With PBE0@PBE, we obtain for SnPb2Se2Te (space group I4mm) a calculated minimum vertical band gap of 0.581 eV.

Calculations on Rb2SnF6 (space group P-3m1) (on the lattice of Rb2GeF6) with HSE06@PBE yield a calculated minimum vertical band gap of 7.628 eV.

Calculations on a sheet of PbO (-2% biaxial strain in its plane) with DFT-PBE yield a calculated minimum vertical band gap of 2.696 eV.

With optB88-vdW, we obtain for ZrHfO4 (space group P-4m2) (+2.25% shear, axes [001] and [110]) a calculated minimum vertical band gap of 4.438 eV.

Calculations on Ti2ZrHfO8 (space group Amm2) with DFT-HSE06 yield a calculated minimum vertical band gap of 3.909 eV.

With B3LYP, we obtain for wurtzite CuI (space group P63mc) (under uniaxial strain of +0.8% in the [0001] direction) a calculated minimum vertical band gap of 2.650 eV. In the lab, unstrained CuI (zincblende, F-43m) shows a band gap of 3.1 eV.

Calculations on GeSi5 (space group P3m1) with DFT (LDA) yield a calculated minimum vertical band gap of 1.513 eV.

Calculations on cubic Li2S (+2% (001) biaxial strain) with AM05 yield a calculated minimum vertical band gap of 4.044 eV.

Calculations on α-quartz SiO2 (space group P3121) with GW (G0W0@PBE) yield a calculated minimum vertical band gap of 9.067 eV. As measured, SiO2 (P42/mnm) has an optical gap of 8.75 eV (single crystal, 290 K, optical absorption threshold).

With DFT-r2SCAN, we obtain for WSeTe (space group P-6m2) (+0.5% (0001) biaxial strain) a calculated minimum vertical band gap of 0.595 eV.

With HSE06@PBE, we obtain for AgLuPF (space group R3m) a calculated minimum vertical band gap of 1.559 eV.

Calculations on wurtzite InAs (space group P63mc) (+1% (0001) biaxial strain, out-of-plane dimension fixed) with DFT-HSE06 yield a calculated minimum vertical band gap of 0.422 eV. In experiments on InAs (wurtzite, P63mc), the band gap is 0.44 eV (nanostructure, 300 K, polarized photocurrent spectroscopy).

Calculations on Nb2O5 (space group Pbam) (under uniaxial strain of +1% in the [010] direction, other dimensions fixed) with WC yield a calculated minimum vertical band gap of 2.514 eV. Measurements on unstrained Nb2O5 (orthorhombic, Pbam) find a band gap of 3.5 eV.

Calculations on cassiterite (SnO2) with DFT-HSE06 yield a calculated minimum vertical band gap of 2.375 eV. In experiments on it, the band gap is 3.47 eV (298 K).

Calculations on a two-dimensional structure of Sb2SeTe2 (ε_biax = +2% in plane) with revPBE yield a calculated minimum vertical band gap of 0.893 eV.

With PBEsol0, we obtain for AlP (space group P63mc) (on the lattice of AlAs) a calculated minimum vertical band gap of 3.464 eV. Measurements on unstrained AlP (zincblende, F-43m) find a smallest direct gap of 3.62 eV (298 K).